r2SCAN meta-GGA predicts that Al3BP2As2 (Pmm2) has a calculated band gap of 0.91 eV.

PBE+D3 predicts that wurtzite aluminium nitride has a volume of 10.5 Å³ per atom. In the lab, AlN (P63mc) shows a volume of 10.43 Å³/atom (diffraction).

PET-MAD-S 1.6 (machine-learned potential) gives ordered WS1.5Se0.5 (P-3m1) (P-3m1 ordering, 20% unlike pairs) (remark: doubtful: it includes the strain energy of another functional's geometry) a formation energy of -0.84 eV per atom.

PET-OMat-S (machine-learned potential) gives Mg3FeB8 (Cmmm) (+0.5% (001) biaxial strain) an energy relative to the unstrained cell of 0.557 meV/atom and a mean in-plane stress, positive in tension of 1.937 GPa.